Computed values

According to DFT-HSE06, In-site Hg (9-fold site) in In3PtLa (I4mm) (1 in 15) has a N(E) within ~0.4 eV of EF of 0.398 states/eV per atom. According to DFT-HSE06, a (110)-oriented MgCaSrAsSb surface (Cmc21) (8.7 Å film) has a surface energy γ of 0.89 J/m². According to DFT-HSE06, a (110)-oriented AlGaAsSb surface (Pmc21) (14.4 Å film) has a surface energy γ of 0.51 J/m². According to DFT-HSE06, Zn substituting for In (site 3 of 3) in In3Ga5P2As6 (P1) (1 in 6) (remark: doubtful: it includes the strain energy of another functional's geometry) has an energy of substitution of 0.67 eV. At the vdW-DF-C09 level, a (100)-oriented Cu2PdHf2 surface (P4/mbm) (6.8 Å film) shows a N(E) within ~0.2 eV of EF of 0.939 states/eV per atom. At the r²SCAN+D3(BJ)-ATM level, TiSi3C4 (Cm) shows a formation energy from the elements of -0.27 eV per atom. According to PBEsol+DMFT, Fe substituting for Cu in lautite (CuAsS) (Pnma) (1 in 8) has a largest paramagnetic-state d-shell local moment at long times of 2.687 μB and a max. d-shell μ_inst of 2.806 μB. At the DFT-PBEsol level, ordered ZrSi1.25Ge0.75 (Cm) shows a volume per atom of 16.8 Å³ per atom. According to N12, Zr3ScN4 (Pm-3m) has a N(E) within ~0.4 eV of EF of 0.305 states/eV per atom. At the DFT (LDA) level, a (101)-oriented W6Ta surface (I4/mmm) (9.4 Å film) (remark: doubtful: it includes the strain energy of another functional's geometry) shows a surface energy γ of 4.54 J/m². According to DFT-HSE06, the (110) surface of ScMnRh2 (Fm-3m) (8.7 Å film) has a N(E) within ~0.2 eV of EF of 0.287 states/eV per atom, a spin polarisation near the Fermi level of -20.24 % and a largest atomic spin magnetic moment of 4.411 μB. According to TM, a (110) film of TaAu2Cu (about 8 Å thick, with Ag for the outermost Au) has a N(E) within ~0.2 eV of EF of 0.715 states/eV per atom. At the DFT-r2SCAN level, Y4Au5In (P4/mmm) shows a formation energy from the elements of -0.83 eV per atom. According to DFT-r2SCAN, a (11-20)-oriented CuKTe surface (P63/mmc) (11.0 Å film) has an IP of 3.99 eV. According to PET-OMat-S (machine-learned potential), ordered Ir3Sn0.25Ge0.75 (P-42m) has a volume per atom of 15.0 Å³ per atom. At the DFT-PBEsol level, neutral interstitial C in Ag15Pt (P-6m2) (32-atom cell, Pt-rich) (remark: doubtful: the cell, or its vacuum, may be too small for this result) shows a defect formation energy of 3.12 eV. According to DFT-PBEsol, a (100)-oriented barium chromate surface (I41/amd) (7.8 Å film) has a theoretical bandgap energy of 2.66 eV. Measurements on bulk BaCrO4 (Pnma) find a band gap of 2.63 eV (powder, UV-visible diffuse reflectance). At the DFT-PBEsol level, Na2CrO4 (I-42m) shows an elastic tensor component C33 of 31.18 GPa, an elastic tensor component C44 of 7.31 GPa, an isotropic Poisson ratio (VRH) of 0.377, a longitudinal acoustic velocity (polycrystalline average) of 4.132 km/s, a polycrystalline transverse sound velocity of 1.836 km/s and a θD from the mean sound velocity of 237.2 K. At the HISS level, a (110)-oriented ordered Sr0.5Ca1.5Zn surface (P4mm) (7.9 Å film) (remark: doubtful: it includes the strain energy of another functional's geometry) shows a surface energy γ of 0.51 J/m². According to HISS+SOC, the (11-20) surface of Al5As3Sb2 (R3m) (6.2 Å film) has a theoretical bandgap energy of 0.88 eV. According to DFT-r2SCAN, a neutral vacancy on the Nb sublattice (14-fold site) in AlRu4Nb3 (P4/mmm) (32-atom cell, from the pure elements) has a defect formation energy of 1.44 eV. According to DFT-PBEsol, a neutral vacancy on the N sublattice (site 1 of 2) in Hf5CN4 (I4/mmm) (50-atom cell, from the pure elements) has a defect formation energy of 3.58 eV. According to mBEEF, As substituting for Se (next to 1 Cu and 2 Ga) in CuInGa4Se8 (P-42m) (1 in 16) (remark: doubtful) has a net magnetic moment of the simulation cell (spin only) of 0.115 μB and a largest atomic spin magnetic moment of 0.031 μB. At the DFT-PBEsol level, a (001)-oriented MoTa2Ge2Si4 surface (C2) (6.6 Å film) shows a WF of 4.17 eV.